Computed values

Crystal, Space group, Case, Method, Theoretical smallest valence-to-conduction band gap at the same k-point [eV], experimental value
ordered Ga₀.₇₅Al₀.₂₅P, Amm2, +2% biaxial strain in the (001) plane, PW91, 1.335, -
CdZrN2, R-3m, -, HSE06@PBE, 3.221, -
InTaO4, Cmmm, on the lattice of InVO4, GGA-PBE, 2.643, -
ordered PbS₀.₅Se₀.₅, R3̄m, -, HSE, 0.696, "PbS0.5Se0.5 (alloy, Fm-3m): band gap = 0.33 eV (300 K)"